First-principles data

When tetragonal Tl₄PbSe₃ in I4/mcm is calculated with DFT-HSE06 (remark: without spin-orbit coupling), the calculated band-gap energy is 0.07 eV. Experiment gives Tl4PbSe3 (tetragonal, P4/ncc) a band gap of 0.34 eV (single crystal, ellipsometry / UV-vis diffuse reflectance). We ran DFT-HSE06 on orthorhombic BaSrY₄O₈ in Pmc2₁ and found that its calculated band-gap energy is 5.01 eV. When monoclinic RbO₃ in P2₁/c is calculated with DFT-HSE06, the calculated band-gap energy is 3.27 eV. We ran r2SCAN+rVV10 on rhombohedral Y₃Se₂ in R-3m and found that its calculated band-gap energy is 0.00 eV. When MgSO4 in Cmcm is calculated with DFT-r2SCAN, the calculated band-gap energy is 6.59 eV. When Sr9Sn3O2 in P-3m1 is calculated with DFT-HSE06, the calculated band-gap energy is 0.34 eV. When tetragonal AlPO₄ in I-4 is calculated with DFT-HSE06, the calculated band-gap energy is 7.81 eV. Experiment gives AlPO4 (phase not stated) an optical gap of 8.1 eV. We ran DFT-r2SCAN on Fe7Ge in I4/mmm and found that its calculated band-gap energy is 0.00 eV. We ran HSEsol on Rb2HgSnTe4 in I-42m and found that its calculated band-gap energy is 1.27 eV. We ran DFT-HSE06 on Ba4BiAsO in I4mm and found that its calculated band-gap energy is 1.12 eV. When orthorhombic Ra₂IrO₅ in Pnma is calculated with DFT-HSE06, the calculated band-gap energy is 1.90 eV. When orthorhombic Pt₃Te₂ in Cmcm is calculated with r2SCAN+rVV10, the calculated band-gap energy is 0.00 eV. We ran DFT-HSE06 on rhombohedral Ba₄PtO₆ in R-3c and found that its calculated band-gap energy is 3.39 eV. We ran DD-r2SCANH with spin-orbit coupling on Sr₂MgGe₂O₇ melilite and found that its calculated band-gap energy is 7.41 eV. We ran DFT-HSE06 on rhombohedral LiMn₃Br₈ in R-3m and found that its calculated band-gap energy is 0.00 eV. We ran DFT-HSE06 on monoclinic KPrSiSe₄ in P2₁ (remark: 4f levels left out) and found that its calculated band-gap energy is 3.02 eV. We ran DFT-HSE06 on tetragonal Cu₄TiTe₄ in I-42m and found that its calculated band-gap energy is 1.56 eV. We ran DFT-HSE06 on monoclinic BiWSbO₆ in C2 and found that its calculated band-gap energy is 2.95 eV. We ran DFT-r2SCAN on hexagonal Hf₂NS in P6₃/mmc and found that its calculated band-gap energy is 0.00 eV. When monoclinic Cd₃TeS₂ in Cc is calculated with DFT-HSE06, the calculated band-gap energy is 1.65 eV. We ran DFT-HSE06 on CuGaSeS in I212121 and found that its calculated band-gap energy is 1.80 eV. Experiment gives CuGaSeS (I-42d) a band gap of 2.08 eV (experimental value quoted from Samanta). When rhombohedral NaSbTe₂ in R-3m is calculated with DFT-HSE06, the calculated band-gap energy is 1.15 eV. As measured, NaSbTe2 (alloy, Fm-3m) has a band gap of 0.47 eV. We ran DFT-r2SCAN on rhombohedral ScInSe₂ in R-3m and found that its calculated band-gap energy is 0.37 eV. We ran DFT-r2SCAN on monoclinic MgWO₄ and found that its calculated band-gap energy is 3.80 eV. As measured, it has a band gap of 4.06 eV (wolframite, monoclinic).